DFT results

Crystal	Space group	Case	Functional	Remark	Result	experimental value
W₂Sn₂S₇Se	Cm, no. 8	-	rev-vdW-DF2	-	V/N 21.8 Å³/atom	-
Nb-Mn-Co-Tl compound NbMnCoTl	F4̄3m, no. 216	-	HSE06 hybrid DFT	not the ground state	magnetization M 1.04 Bohr magnetons per atom	-
Fe-In compound Fe₃In	Pm3̄m, no. 221	-	DFT (PBE)	-	magnetization M 1.76 Bohr magnetons per atom	-
SnSi₅C₆	P3m1, no. 156	at 6 GPa	GFN1-xTB (tight binding)	without LO-TO splitting	maximum zone-center phonon frequency (no LO-TO splitting) 916 cm⁻¹	-
TiO2-II	Pbcn	-1% uniaxial strain along [001]	rigid-ion Morse (force field)	-	strain energy per atom 1.057 meV atom⁻¹; stress along the uniaxial loading direction (positive for tension) -3.260 GPa	-
bismuth ruthenium iron oxide Bi₂RuFeO₆	Cm, no. 8	-	HSE06 hybrid DFT	-	maximum local spin moment 4.191 Bohr magnetons	-
Cu-Ti compound CuTi	Pm3̄m, no. 221	on the lattice of CuZr	WC	doubtful	density of states within about 0.2 eV of the Fermi energy 0.868 states/eV per atom; spin polarization P close to the Fermi level 2.56 %	-
Ni-Ag-Cu compound NiAg₂Cu₄	I4mm, no. 107	-	vdW-DF-C09	-	density of states within about 0.2 eV of the Fermi energy 0.339 states/eV per atom	-
PbZnO2	P4mm	-1.2% uniaxial strain along [110]	HSE06@PBE	-	calculated direct gap Eg,dir 3.086 eV	-
Li2NiCuO4	P2/m	-	WC	-	density of states within about 0.2 eV of the Fermi energy 0.149 states/eV per atom	-
ZrPtAs₂Cl₂	P2/m, no. 10	at 1.5 GPa	DFT (PBE)	-	density of states within about 0.2 eV of the Fermi energy 0.372 states/eV per atom	-
magnesium tin oxide MgSnO₂	Pmc2₁, no. 26	on the lattice of MgZnO2	DFT (PBEsol)	-	mean NN distance 1.998 Å; mean Sn-site bond distance (CN = 4) 2.251 Å	-
yttrium scandium nitride YSc₆N₇	C2/m, no. 12	-2% biaxial strain in the (010) plane	MACE-MPA-0+D3(BJ) (machine-learned potential)	-	strain energy per atom 14.10 meV atom⁻¹; average in-plane normal stress (+ tensile, − compressive) -10.04 GPa	-
hafnium titanium oxide Hf₂TiO₆	Immm, no. 71	at 4 GPa	DFT (PBEsol)	-	V/N 10.0 Å³/atom	-
Fe-Pt-Ni compound FePt₃Ni₂	Pmmm, no. 47	+1% biaxial strain in the (001) plane	DFT (PBE)	-	average in-plane normal stress (+ tensile, − compressive) 3.720 GPa	-
B2 KCl	-	-	PET-OMAD-S (machine-learned potential)	-	V/N 26.1 Å³/atom	KCl (Fm-3m): volume = 31.15 Å³/atom (diffraction)
MoTe2	-	sheet, -1% biaxial strain in its plane	DFT-LDA	-	calculated direct gap Eg,dir 1.330 eV	-
Ge₂Y₂Te₅	P3̄m1, no. 164	-3% biaxial strain in the (0001) plane	rev-vdW-DF2	-	V/N 29.7 Å³/atom	-
zirconium molybdenum iron germanide ZrMo₃Fe₃Ge₆	Cmm2, no. 35	-	DFT (PBEsol)	not the ground state	magnetization M 0.56 Bohr magnetons per atom	-
cobalt tin phosphide Co₄SnP₁₀	R3m, no. 160	-	DFT (PBE)	-	formation energy per atom -0.09 eV/atom	-
ordered Sn₀.₂₅Ge₀.₇₅O₂	C2/m, no. 12	-1% uniaxial strain along [001]	DFT-LDA	-	V/N 9.8 Å³/atom	-
GaTaCSi	P3m1, no. 156	at 1.5 GPa	DFT (PBEsol)	-	V/N 15.1 Å³/atom	-
Pb₄S₂SeTe	P2/m, no. 10	-	rVV10	doubtful: it includes the strain energy of another functional's geometry	formation energy per atom -0.58 eV/atom	-
AlBNAs	R3m, no. 160	-1.5% biaxial strain in the (0001) plane	DFT (PBE)	without LO-TO splitting	maximum zone-center phonon frequency (no LO-TO splitting) 848 cm⁻¹	-
rubidium oxide RbO	F4̄3m, no. 216	-	DFT-LDA	-	V/N 27.3 Å³/atom	-
Li6CS	P-6m2	+3% biaxial strain in the (0001) plane	MACE-MPA-0 (machine-learned potential)	-	V/N 12.7 Å³/atom	-
rock-salt PbTe	-	-1% uniaxial strain along [001]	optB88-vdW	-	calculated energy band gap 0.86 eV	unstrained PbTe (rock salt, Fm-3m): band gap = 0.32 eV (300 K)
ordered W₀.₇₅Mo₀.₂₅Se₂	Pmm2, no. 25	+1.5% biaxial strain in the (010) plane	HSEsol	-	calculated direct gap Eg,dir 1.671 eV	-
monoclinic HfO2	P21/c	-1.5% biaxial strain in the (100) plane	PET-OMat-S (machine-learned potential)	-	V/N 11.4 Å³/atom	unstrained HfO2 (P21/c): volume = 11.53 Å³/atom (diffraction)
magnesium hafnium oxide MgHf₂O₅	Cmcm, no. 63	-	WC	doubtful	CBM effective mass 0.48 mₑ	-
ordered Ta₅Ge₂.₅Si₀.₅	Fmm2, no. 42	-	MACE-MPA-0 (machine-learned potential)	-	frequency of the lowest Γ-point optical mode (negative values denote imaginary frequencies) 80.66 cm⁻¹	-
alpha-MoSi2	I4/mmm	+1.6% uniaxial strain along [110]	DFT (PBE)	-	density of states within about 0.2 eV of the Fermi energy 0.084 states/eV per atom; strain energy per atom 4.315 meV atom⁻¹; stress along the uniaxial loading direction (positive for tension) 6.385 GPa	-